With DFT (r2SCAN), we obtain for Li4Ag2F11 (space group Cm) a largest atomic moment of 0.42 μB, a magnetisation of 0.00 T and a lead of parallel spins over the best other order of -19 meV per magnetic atom. Calculations on Cr2VO6 (space group P42/mnm) with r2SCAN+U+rVV10 yield a largest atomic moment of 2.08 μB, a magnetisation of 0.68 T, a size of the spin polarisation at Fermi level of 100 % and a lead of parallel spins over the best other order of 45.5 meV per magnetic atom. With DFT (r2SCAN), we obtain for Cu3ScSe3 (space group R-3) a volume of 18.5 Å³ per atom. Calculations on ZnPt(CN)2 (space group Cmcm) with DFT (r2SCAN) yield a density of 5.42 g/cm³ and a cohesive energy of 5.24 eV/atom. Calculations on BaVHO2 (space group P4/mmm) with r2SCAN+U+rVV10 yield a density of 5.93 g/cm³ and an energy above competing phases of -77 meV/atom. With DFT (r2SCAN), we obtain for BaHgSnS4 (space group Ama2) a calculated band gap of 2.32 eV. Measurements on BaHgSnS4 (Ama2) find a band gap of 2.77 eV (powder). Calculations on LiMn4CrO6 (space group C2) with r2SCAN+U yield a density of 5.07 g/cm³ and an energy above competing phases of 39 meV/atom. Calculations on tetraphosphorus trisulfide diiodide (P4S3I2) (space group P21/m) with r2SCAN+D4 yield a calculated least direct gap of 1.88 eV. With DFT (r2SCAN), we obtain for Hf2N2Te (space group I4/mmm) a formation energy of -1.54 eV per atom. Calculations on PrCrGe3 (space group P63/mmc) with DFT-PBE (remark: 4f moments left out) yield a magnetic moment of 0.28 μB per atom. With DFT (r2SCAN), we obtain for GdRh3Si2 (space group P6/mmm) a calculated band gap of 0.00 eV. Calculations on K3NiSiO5 (space group Pc) with DFT (r2SCAN) yield a density of 2.71 g/cm³, an energy above competing phases of 34 meV/atom and a cohesive energy of 4.63 eV/atom.